C9H10NO9Tb (P-1) by r2SCAN+rVV10 => shear elastic modulus 12.6 GPa, Young's modulus 31.4 GPa, negative ratio of transverse to axial strain 0.24, density 2.45 g/cc, incompressibility K 16.7 GPa, A_U 4.0
Sr2WN3 (P-1) by r2SCAN => shear elastic modulus 39.6 GPa, Young's modulus 103 GPa, negative ratio of transverse to axial strain 0.30, density 6.42 g/cc, incompressibility K 86.3 GPa, A_U 0.56
Sm6Co2Ga intermetallic (Immm) by r2SCAN => shear elastic modulus 22.4 GPa, Young's modulus 58.3 GPa, negative ratio of transverse to axial strain 0.30, density 7.78 g/cc, incompressibility K 49.2 GPa, A_U 0.08
C3H5N4NaO6 (P21/c) by r2SCAN+rVV10 => shear elastic modulus 9.0 GPa, Young's modulus 23.6 GPa, negative ratio of transverse to axial strain 0.31, density 1.94 g/cc, incompressibility K 20.0 GPa, A_U 1.3
Ti6AgIn5 intermetallic (Cmmm) by r2SCAN => shear elastic modulus 62.3 GPa, Young's modulus 155 GPa, negative ratio of transverse to axial strain 0.24, density 7.07 g/cc, incompressibility K 101 GPa, A_U 0.53
TlTbP2Se6 (P21) by r2SCAN+rVV10 => shear elastic modulus 15.6 GPa, Young's modulus 39.8 GPa, negative ratio of transverse to axial strain 0.28, density 5.76 g/cc, incompressibility K 28.9 GPa, A_U 0.51
titanium indium carbide (Ti6InC) (R-3) by r2SCAN => shear elastic modulus 63.5 GPa, Young's modulus 163 GPa, negative ratio of transverse to axial strain 0.28, density 5.26 g/cc, incompressibility K 125 GPa, A_U 0.41
Pd7ZnAs2 (I4/mmm) by r2SCAN => shear elastic modulus 46.1 GPa, Young's modulus 126 GPa, negative ratio of transverse to axial strain 0.37, density 10.1 g/cc, incompressibility K 158 GPa, A_U 0.34
Sc4MoAl3 intermetallic (I4/mmm) by r2SCAN => shear elastic modulus 56.7 GPa, Young's modulus 141 GPa, negative ratio of transverse to axial strain 0.25, density 3.88 g/cc, incompressibility K 92.4 GPa, A_U 1.3
Sc2NSe (R-3m) by r2SCAN => shear elastic modulus 93.8 GPa, Young's modulus 228 GPa, negative ratio of transverse to axial strain 0.22, density 4.93 g/cc, incompressibility K 134 GPa, A_U 0.05
SrAuGa3 intermetallic (Cmcm) by r2SCAN => shear elastic modulus 30.7 GPa, Young's modulus 80.1 GPa, negative ratio of transverse to axial strain 0.31, density 7.79 g/cc, incompressibility K 68.3 GPa, A_U 0.61
YNi(SO4)(OH)3 (Pnma) by r2SCAN+U => shear elastic modulus 42.1 GPa, Young's modulus 108 GPa, negative ratio of transverse to axial strain 0.28, density 3.76 g/cc, incompressibility K 80.8 GPa, A_U 0.09
cadmium beryllium selenide (CdBeSe2) (Pmc21) by r2SCAN => shear elastic modulus 27.4 GPa, Young's modulus 71.7 GPa, negative ratio of transverse to axial strain 0.31, density 5.18 g/cc, incompressibility K 61.9 GPa, A_U 0.26
Ta2RhAu intermetallic (Pmmm) by r2SCAN => shear elastic modulus 84.5 GPa, Young's modulus 226 GPa, negative ratio of transverse to axial strain 0.34, density 16.8 g/cc, incompressibility K 234 GPa, A_U 3.4
CsPO2F2 (Pnma) by r2SCAN => shear elastic modulus 6.8 GPa, Young's modulus 17.8 GPa, negative ratio of transverse to axial strain 0.32, density 3.39 g/cc, incompressibility K 15.0 GPa, A_U 0.56
YSiBO5 (P31) by r2SCAN => shear elastic modulus 84.8 GPa, Young's modulus 218 GPa, negative ratio of transverse to axial strain 0.29, density 4.12 g/cc, incompressibility K 170 GPa, A_U 0.01
barium scandium oxide (Ba2Sc2O5) (C2/c) by r2SCAN => shear elastic modulus 27.4 GPa, Young's modulus 72.2 GPa, negative ratio of transverse to axial strain 0.32, density 4.66 g/cc, incompressibility K 58.6 GPa, A_U 2.0
Rh3PtBi4 (P2/m) by r2SCAN => shear elastic modulus 40.9 GPa, Young's modulus 111 GPa, negative ratio of transverse to axial strain 0.35, density 12.9 g/cc, incompressibility K 123 GPa, A_U 0.37
Ca2Pt7Al12 (P-6) by r2SCAN => shear elastic modulus 47.4 GPa, Young's modulus 127 GPa, negative ratio of transverse to axial strain 0.34, density 8.30 g/cc, incompressibility K 128 GPa, A_U 0.10
samarium oxide (Sm2O3) (C2/m) by r2SCAN => shear elastic modulus 59.9 GPa, Young's modulus 158 GPa, negative ratio of transverse to axial strain 0.32, density 7.74 g/cc, incompressibility K 139 GPa, A_U 1.0 [experimental value: shear modulus 54.8 GPa (polycrystal, room-temperature moduli extrapolated linearly to zero porosity), Young's modulus 150 GPa (polycrystal, fit of published measurements to zero porosity and 0 degC), density 7.43 g/cm³ (monoclinic), bulk modulus 153 GPa (powder, pressure-volume equation of state); Sm2O3 (phase not stated): Poisson's ratio 0.32 (293 K)]
CrNi9Al2 intermetallic (P4/mmm) by r2SCAN => shear elastic modulus 103 GPa, Young's modulus 263 GPa, negative ratio of transverse to axial strain 0.28, density 8.03 g/cc, incompressibility K 201 GPa, A_U 0.95
NaMn(CN)3 (R-3) by r2SCAN => shear elastic modulus 14.9 GPa, Young's modulus 39.0 GPa, negative ratio of transverse to axial strain 0.31, density 2.23 g/cc, incompressibility K 34.3 GPa, A_U 1.1
tantalum tungsten molybdenum boride (TaW2MoB4) (Pmm2) by r2SCAN => shear elastic modulus 210 GPa, Young's modulus 521 GPa, negative ratio of transverse to axial strain 0.24, density 13.5 g/cc, incompressibility K 335 GPa, A_U 0.16
DyMn12 (I-4m2) by r2SCAN => shear elastic modulus 61.4 GPa, Young's modulus 141 GPa, negative ratio of transverse to axial strain 0.15, density 6.61 g/cc, incompressibility K 67.2 GPa, A_U 0.32
vanadium tungsten silicide (V5W5Si6) (Amm2) by r2SCAN => shear elastic modulus 145 GPa, Young's modulus 365 GPa, negative ratio of transverse to axial strain 0.26, density 10.4 g/cc, incompressibility K 248 GPa, A_U 0.06
lanthanum titanium niobium oxide (LaTiNbO6) (P-31c) by r2SCAN => shear elastic modulus 55.7 GPa, Young's modulus 149 GPa, negative ratio of transverse to axial strain 0.33, density 5.13 g/cc, incompressibility K 141 GPa, A_U 1.2
Y3CuAu3 (Imm2) by r2SCAN => shear elastic modulus 19.3 GPa, Young's modulus 53.9 GPa, negative ratio of transverse to axial strain 0.40, density 9.74 g/cc, incompressibility K 85.9 GPa, A_U 1.1
SrPd2Au3 intermetallic (P6/mmm) by r2SCAN => shear elastic modulus 44.2 GPa, Young's modulus 117 GPa, negative ratio of transverse to axial strain 0.33, density 12.3 g/cc, incompressibility K 113 GPa, A_U 0.11
Zr2Pd2Sn intermetallic (P4/mbm) by r2SCAN => shear elastic modulus 48.2 GPa, Young's modulus 130 GPa, negative ratio of transverse to axial strain 0.35, density 8.84 g/cc, incompressibility K 142 GPa, A_U 0.33
Ca2LaGa4 intermetallic (Immm) by r2SCAN => shear elastic modulus 36.6 GPa, Young's modulus 88.8 GPa, negative ratio of transverse to axial strain 0.21, density 4.66 g/cc, incompressibility K 50.5 GPa, A_U 0.35
double perovskite Sr2HoRuO6 by r2SCAN => shear elastic modulus 74.9 GPa, Young's modulus 193 GPa, negative ratio of transverse to axial strain 0.29, density 6.57 g/cc, incompressibility K 154 GPa, A_U 0.30
Mn5Sb(PO4)6 (P1) by r2SCAN+U => shear elastic modulus 47.1 GPa, Young's modulus 126 GPa, negative ratio of transverse to axial strain 0.34, density 3.58 g/cc, incompressibility K 127 GPa, A_U 0.40